Simulation summary

Compound; Space group; Case; Functional; Remark; Maximum zone-center phonon frequency (no LO-TO splitting) [cm^-1]; experimental value
ScInAl2O6; P-3m1; external pressure of 12 GPa; r2SCAN meta-GGA; without LO-TO splitting; 860; -
HfSeTe; P3m1; -; rVV10; without LO-TO splitting; 192; -
NO2 (nitrogen(IV) oxide); P-1; external pressure of 8 GPa; HSE06+D3; without LO-TO splitting; 1925; NO2 (Im-3) at ambient pressure: highest zone-centre phonon 1724 cm⁻¹ (Raman)
PtN2O2; R-3m; at 3 GPa; rVV10; without LO-TO splitting; 2418; -
BeZn4S4Se; R3m; -; MACE-MPA-0 (machine-learned potential); without LO-TO splitting; 551; -
HgZnSeS; Cc; uniaxially strained by -2.4% along [010]; r2SCAN meta-GGA; without LO-TO splitting; 308; -
GaAlB2N4; R3m; +0.5% biaxial strain in the (0001) plane; r2SCAN meta-GGA; without LO-TO splitting; 1160; -
NiBi2; C2/m; at 1 GPa; PET-OMAD-S (machine-learned potential); without LO-TO splitting; 209; -